calcium aluminum zirconium oxide CaAl2ZrO6 (No. 155) by SevenNet-l3i5+D3(BJ) (machine-learned potential) => mean atomic volume 9.8 Å³ per atom
face-centered tetragonal In by DFT-r2SCAN => mean atomic volume 26.4 Å³ per atom [measured: volume = 26.14 Å³/atom (diffraction)]
Ga2SiO5 (No. 63) by DFT-PBEsol => mean atomic volume 10.1 Å³ per atom
Ni5Cu2Au2 (Immm), +1% biaxial strain in the (001) plane by EAM (force field) => mean atomic volume 12.5 Å³ per atom
palladium telluride Pd3Te8 (No. 148), under uniaxial strain of +2.4% in the [0001] direction by DFT-PBEsol => mean atomic volume 24.7 Å³ per atom
CdAl7 (Fm-3m) by GAM => mean atomic volume 16.3 Å³ per atom
hafnium manganese selenide Hf2MnSe4 (No. 12) by DFT-PBEsol => mean atomic volume 20.5 Å³ per atom
rubidium platinum arsenide Rb4PtAs2 (No. 166), under an applied pressure of 4.5 GPa by DFT-PBEsol => mean atomic volume 32.2 Å³ per atom
intermetallic Mg3CdHf4Co6 (No. 6) by DFT-PBEsol => mean atomic volume 15.8 Å³ per atom
magnesium mercury zinc sulfide Mg2HgZnS4 (No. 160), ordered R3m structure with 20% unlike-atom pairs by DFT-r2SCAN => mean atomic volume 22.6 Å³ per atom
intermetallic TiCo3 (No. 225) by EAM (force field) => mean atomic volume 12.5 Å³ per atom [measured: TiCo3 (Pm-3m): volume = 11.38 Å³/atom (diffraction)]
intermetallic Zr2Zn3Al3 (No. 47), (100)-plane biaxial strain: -1.5% by DFT-r2SCAN => mean atomic volume 16.3 Å³ per atom
Be2Zn5S7 (R3m), +3% biaxial strain in the (0001) plane by DFT-PBEsol => mean atomic volume 18.6 Å³ per atom
sodium cadmium bromide NaCdBr3 (No. 148) by MACE-MPA-0 (machine-learned potential) => mean atomic volume 30.5 Å³ per atom
Y3ScO6 (R-3) by DFT-r2SCAN => mean atomic volume 14.1 Å³ per atom
Ba2ScBiO2Te3 (Cm) by DFT-r2SCAN => mean atomic volume 29.0 Å³ per atom
C12Cl8N4S2 (No. 12), under an applied pressure of 2 GPa by r2SCAN+rVV10 => mean atomic volume 14.9 Å³ per atom
ZrPb2O2Se2 (No. 139) by DFT-HSE06 => mean atomic volume 20.4 Å³ per atom
intermetallic Ti2W3Ni (No. 5), under an applied pressure of 4 GPa by MACE-MPA-0 (machine-learned potential) (remark: doubtful) => mean atomic volume 15.2 Å³ per atom
Co4AgAl5 (P4/mmm) by DFT-HSE06 (remark: doubtful) => mean atomic volume 12.6 Å³ per atom
Cd4S3Se (Pmc21) by DFT-PBEsol => mean atomic volume 25.6 Å³ per atom
barium copper oxide Ba2CuO3 (No. 71), under uniaxial strain of +1.2% in the [010] direction by PET-OMAD-S (machine-learned potential) => mean atomic volume 16.8 Å³ per atom
Pb2CdSnTe4 (Cccm), +0.8% uniaxial strain along [100] by DFT-r2SCAN => mean atomic volume 32.6 Å³ per atom
Mg3Cd2HgSe6 (P3m1), at 4 GPa by DFT-HSE06 => mean atomic volume 25.9 Å³ per atom